compound  method  elastic constant C12 [GPa]  elastic constant C44 [GPa]  largest spin moment on one atom [μB]  Poisson's ratio (Hill average)  longitudinal speed of sound in a polycrystal [km/s]  transverse speed of sound in a polycrystal [km/s]  lab value
β-Co  PBEsol  201.2  167.4  1.587  0.295  6.550  3.535  C12 = 160 GPa (298 K), C44 = 92 GPa (298 K), Poisson's ratio = 0.337 (β (fcc), 298 K); Co (P63/mmc): longitudinal speed of sound = 5.73 km/s (298 K); Co (cubic close-packed (fcc), nanocrystalline, Fm-3m): ordered moment = 1.8 μB (film, 21.6 nm, for Co, 300 K, SQUID magnetometry); Co (hcp, P63/mmc): transverse speed of sound = 3037 m/s (polycrystal)
Ni  LDA  207.6  159.4  0.602  0.302  6.511  3.465  C12 = 147 GPa (cubic, single crystal, 298 K), C44 = 125 GPa (fcc), ordered moment = 0.6 μB (fcc, for Ni, 0 K, neutron diffraction), Poisson's ratio = 0.312 (polycrystal, 293 K, soft), longitudinal speed of sound = 5.63 km/s (293 K, isotropic solid), transverse speed of sound = 3.016 km/s (298 K, quasi-isotropic)